DFT results

According to PBE, HfZr$_{3}$ (Pm$\bar{3}$m) has a D$_{calc}$ of 8.161 g/cc, an average distance from each atom to its closest neighbor of 3.192 Å, a cell parameter a of 4.514 Å and a mean distance d$_{avg}$ of the 12 nearest atoms from the Hf site of 3.192 Å. At the r²SCAN level, GaAl$_{3}$As$_{3}$Bi (R3m) shows a D$_{calc}$ of 4.860 g/cc, an average distance from each atom to its closest neighbor of 2.489 Å, a cell parameter a of 4.127 Å, a lattice parameter c of 40.61 Å and a mean distance d$_{avg}$ of the 4 nearest atoms from the Bi site of 2.658 Å. At the PBEsol level, AlInS$_{3}$ (C2/m) shows a D$_{calc}$ of 3.846 g/cc, an average distance from each atom to its closest neighbor of 2.399 Å, a cell parameter a of 15.50 Å, a lattice parameter b of 3.740 Å, a lattice parameter c of 7.278 Å and a lattice parameter β (conventional cell) of 103.1 °. According to PBE, IrCo (P4/mmm) has a D$_{calc}$ of 16.52 g/cc and an average distance from each atom to its closest neighbor of 2.595 Å. At the r²SCAN level, ScB$_{4}$Al$_{3}$N$_{8}$ (Pm) shows a D$_{calc}$ of 3.343 g/cc, an average distance from each atom to its closest neighbor of 1.645 Å, a cell parameter a of 5.443 Å, a lattice parameter b of 2.845 Å, a lattice parameter c of 9.025 Å and a lattice parameter β (conventional cell) of 91.86 °. According to r²SCAN, monoclinic HfO2 (P21/c) has a D$_{calc}$ of 10.23 g/cc, an average distance from each atom to its closest neighbor of 2.065 Å, a cell parameter a of 5.094 Å, a lattice parameter b of 5.158 Å, a lattice parameter c of 5.272 Å and a lattice parameter β (conventional cell) of 99.50 °. As measured, HfO2 (P21/c) has a density of 10.108 g/cm³ (monoclinic, baddeleyite type, 298 K, X-ray density) and a = 5.116, b = 5.172, c = 5.295 Å (on the paper's own axes). According to PBEsol, PbSc2NbO6 (R32) has a D$_{calc}$ of 6.374 g/cc, an average distance from each atom to its closest neighbor of 2.008 Å, a cell parameter a of 5.653 Å, a lattice parameter c of 13.73 Å and a mean distance d$_{avg}$ of the 3 nearest atoms from the Pb site of 2.388 Å. At the PBEsol level, CoCdSeTe (Cm) shows a D$_{calc}$ of 6.146 g/cc, an average distance from each atom to its closest neighbor of 2.428 Å, a cell parameter a of 7.095 Å, a lattice parameter b of 4.149 Å, a lattice parameter c of 7.316 Å and a lattice parameter β (conventional cell) of 108.5 °. According to rev-vdW-DF2, ReSeTe (P-6m2) has a D$_{calc}$ of 9.539 g/cc, an average distance from each atom to its closest neighbor of 2.621 Å, a cell parameter a of 3.465 Å, a lattice parameter c of 13.15 Å and a mean distance d$_{avg}$ of the 6 nearest atoms from the Re site of 2.621 Å. At the r²SCAN level, NbK$_{6}$PSe$_{8}$ (R3) shows a D$_{calc}$ of 3.232 g/cc, an average distance from each atom to its closest neighbor of 2.678 Å, a cell parameter a of 11.62 Å, a lattice parameter c of 13.04 Å and a mean distance d$_{avg}$ of the 4 nearest atoms from the P site of 2.228 Å. At the LDA level, Be$_{3}$CaO$_{8}$ (R$\bar{3}$) shows a D$_{calc}$ of 3.617 g/cc, an average distance from each atom to its closest neighbor of 1.616 Å, a cell parameter a of 6.367 Å, a lattice parameter c of 7.654 Å and a mean distance d$_{avg}$ of the 6 nearest atoms from the Be site of 1.835 Å. At the r²SCAN level, Al$_{2}$Nb$_{3}$Hf$_{3}$C$_{4}$ (P3m1) shows a D$_{calc}$ of 8.884 g/cc, an average distance from each atom to its closest neighbor of 2.332 Å, a cell parameter a of 3.214 Å, a lattice parameter c of 19.14 Å and a mean distance between the Hf site and its first-shell neighbors of 2.263 Å. According to PBE, HfGeSi$_{2}$O$_{8}$ (I$\bar{4}$m2) has a D$_{calc}$ of 5.806 g/cc, an average distance from each atom to its closest neighbor of 1.707 Å, a cell parameter a of 6.425 Å, a lattice parameter c of 6.031 Å and a mean distance d$_{avg}$ of the 8 nearest atoms from the Ge site of 2.133 Å. According to PBEsol, SnPbAs$_{2}$ (I$\bar{4}$2d) has a D$_{calc}$ of 6.988 g/cc, an average distance from each atom to its closest neighbor of 2.702 Å, a cell parameter a of 7.241 Å, a lattice parameter c of 8.624 Å and a mean distance d$_{avg}$ of the 4 nearest atoms from the Pb site of 2.949 Å. According to PBE, B3 MgS has a D$_{calc}$ of 2.029 g/cc, an average distance from each atom to its closest neighbor of 2.465 Å, a cell parameter a of 5.693 Å and a mean distance d$_{avg}$ of the 4 nearest atoms from the Mg site of 2.465 Å. As measured, MgS (F-43m) has a = 5.62 Å (zincblende). As measured, MgS (Fm-3m) has a density of 2.7 g/cm³. At the PBEsol level, ScNaRbCsF$_{6}$ (P4$_{2}$/mmc) shows a D$_{calc}$ of 4.056 g/cc, an average distance from each atom to its closest neighbor of 2.261 Å, a cell parameter a of 6.145 Å and a lattice parameter c of 8.679 Å.